Computed values

Calculations on Na2PtS2 (Cmc21) with r2SCAN meta-GGA yield a high-frequency dielectric constant ε∞ of 5.70, a frequency of the lowest Γ-point optical mode of 29 cm-1 and a maximum zone-center phonon frequency with LO-TO splitting of 357 cm-1.
As measured, FLi (Fm-3m) has an electronic permittivity of 1.96. With r2SCAN meta-GGA, we obtain for FLi (P63/mmc) a high-frequency dielectric constant ε∞ of 1.99, a wavenumber of the softest optical phonon of -12 cm-1, a maximum zone-center phonon frequency with LO-TO splitting of 660 cm-1 and a 1/ε∞ − 1/ε_0 of 0.395.
In experiments on ClFSr (P4/nmm), the electronic permittivity is 2.71 (in the basal plane). With r2SCAN meta-GGA, we obtain for ClFSr (Pnma) a high-frequency dielectric constant ε∞ of 2.78, a wavenumber of the softest optical phonon of 74 cm-1 and a frequency of the highest phonon mode of 340 cm-1.
With r2SCAN meta-GGA, we obtain for Ba2BiSbO6 (R-3) a high-frequency dielectric constant ε∞ of 4.90, a frequency of the lowest Γ-point optical mode of 25 cm-1 and a maximum zone-center phonon frequency with LO-TO splitting of 684 cm-1.
With r2SCAN meta-GGA, we obtain for F2O2TlV (Amm2) a high-frequency dielectric constant ε∞ of 3.91, a frequency of the lowest Γ-point optical mode of 34 cm-1 and a maximum zone-center phonon frequency with LO-TO splitting of 957 cm-1.
Calculations on AsRhSb (P21/c) with r2SCAN meta-GGA yield a high-frequency dielectric constant ε∞ of 25.95, a frequency of the lowest Γ-point optical mode of 86 cm-1 and a frequency of the highest phonon mode of 282 cm-1.
Calculations on NbO5V (Cc) with r2SCAN meta-GGA yield a high-frequency dielectric constant ε∞ of 4.76, a frequency of the lowest Γ-point optical mode of 67 cm-1, a maximum zone-center phonon frequency with LO-TO splitting of 1012 cm-1 and an average frequency of the IR-active modes of 213 cm-1.
Calculations on HgTiO3 (R-3c) with r2SCAN meta-GGA yield a high-frequency dielectric constant ε∞ of 7.61, a wavenumber of the softest optical phonon of -161 cm-1, a maximum zone-center phonon frequency with LO-TO splitting of 759 cm-1, a largest principal refractive index of 2.80 and a max. principal BEC of Ti of 7.30 e.
With r2SCAN meta-GGA, we obtain for KLaS2 (R-3m) a high-frequency dielectric constant ε∞ of 4.35, a frequency of the lowest Γ-point optical mode of 96 cm-1, a maximum zone-center phonon frequency with LO-TO splitting of 290 cm-1, a birefringence Δn at zero frequency of 1.04 and a lowest polar transverse optical phonon frequency ωTO of 150 cm-1.
With r2SCAN meta-GGA, we obtain for Pb2CuIn3S7 (Cm) a high-frequency dielectric constant ε∞ of 9.73, a wavenumber of the softest optical phonon of 27 cm-1, a maximum zone-center phonon frequency with LO-TO splitting of 324 cm-1, a largest principal refractive index of 3.20 and a ⟨Z*⟩(In) of 3.93 e.
With r2SCAN meta-GGA, we obtain for Br4I2SeTl2 (I4/m) a high-frequency dielectric constant ε∞ of 6.46.
With r2SCAN meta-GGA, we obtain for CsGaO2 (Fd-3m) a high-frequency dielectric constant ε∞ of 3.22, a wavenumber of the softest optical phonon of -137 cm-1 and a maximum zone-center phonon frequency with LO-TO splitting of 898 cm-1.
With r2SCAN meta-GGA, we obtain for CdF3Rb (R-3) a high-frequency dielectric constant ε∞ of 2.13, a frequency of the lowest Γ-point optical mode of 73 cm-1 and a maximum zone-center phonon frequency with LO-TO splitting of 394 cm-1.
With HSE06+D3, we obtain for 3R-ZrCl2 (R3m) a high-frequency dielectric constant ε∞ of 8.78, a frequency of the lowest Γ-point optical mode of 209 cm-1 and a maximum zone-center phonon frequency with LO-TO splitting of 367 cm-1.
Calculations on GaO3Rb3 (C2/m) with HSE06 hybrid DFT yield a high-frequency dielectric constant ε∞ of 2.78, a frequency of the lowest Γ-point optical mode of 43 cm-1 and a maximum zone-center phonon frequency with LO-TO splitting of 646 cm-1.
With r2SCAN meta-GGA, we obtain for Cl4Li2Zn (I-42m) a high-frequency dielectric constant ε∞ of 2.54, a frequency of the lowest Γ-point optical mode of 83 cm-1, a maximum zone-center phonon frequency with LO-TO splitting of 406 cm-1 and an average frequency of the IR-active modes of 182 cm-1.